Computed values

Task: estimate the PBEsol result for InTaO₄ in Cmmm, no. 65 (remark: without LO-TO splitting).
Answer: top optical phonon 792 cm-1
Experimentally, InTaO4 (P2/c) has a highest zone-centre phonon of 829 cm⁻¹ (powder, Raman scattering).

Q: What does N12 give for MnSn2 in I4/mcm?
A: The theoretical band gap is 0.00 eV.